{"compound": "TeSe2", "space_group": "C2", "system": "freestanding sheet, N = 5 layers", "method": "r²SCAN+D3(BJ)", "ionisation energy [eV]": 5.19}
{"compound": "Sr3GeO", "space_group": "Imma", "method": "OFR2", "volume per atom [Å3/atom]": 25.2, "experiment": "Sr3GeO (Pnma): volume = 25.73 Å³/atom (diffraction)"}
{"compound": "NaAg3S2", "space_group": "Fd-3m", "system": "V_S[0], supercell of 24 atoms", "method": "DSH", "computed width of the largest electronic gap close to EF [eV]": 1.457, "computed E_gap (HOMO-LUMO) [eV]": 1.457}
{"compound": "Sc2NiIn", "space_group": "P4/mmm", "system": "(110) surface, 4.5 Å film", "method": "hybrid DFT (HSE06)", "vacuum work function [eV]": 3.48}
{"compound": "Co3NiCu3", "space_group": "I4mm", "system": "(100) surface, 3.7 Å film", "method": "DFT (r2SCAN)", "vacuum work function [eV]": 4.23}
{"compound": "HfFeP", "space_group": "Pnma", "system": "(100) surface, 15.5 Å film", "method": "hybrid DFT (HSE06)", "density of states within about 0.2 eV of the Fermi energy [states/eV per atom]": 0.359}
{"compound": "CoSn2", "space_group": "I4/mcm", "system": "Pb substituting for Sn, 1 in 16", "method": "hybrid DFT (HSE06)", "density of states within about 0.4 eV of the Fermi energy [states/eV per atom]": 0.328}
{"compound": "alpha-gadolinium sesquisulfide (001) surface", "system": "22.6 Å thick layer", "method": "DFT (PBEsol)", "ionisation energy [eV]": 4.31}